NbS2, sheet, +3% biaxial strain in its plane by GFN1-xTB (tight binding) → density of states within about 0.2 eV of the Fermi level 1.333 states/eV per atom, energy relative to the unstrained cell 10.35 meV/atom, mean in-plane stress, positive in tension 1.469 N/m
Ga2H3P3O9 in P63/m, no. 176, with the lattice vectors of Sc2H3P3O9 by DFT-PBE → electron effective mass 0.67 m_e
β-hafnium nitride chloride by PBE+D3(BJ) (remark: without LO-TO splitting) → highest zone-center phonon 628 cm-1 [observed: highest zone-centre phonon = 633 cm⁻¹ (Raman spectroscopy)]
SnGeSi2O8 in C2, no. 5, biaxial ε∥ = +1.5%, (001) plane by DFT-PBE → lattice constant a 7.401 Å, lattice constant b 7.382 Å, lattice constant c 7.326 Å, density 3.116 g/cm³, mean distance to the nearest neighbour 1.674 Å, shortest distance from O to its first shell of neighbours 1.636 Å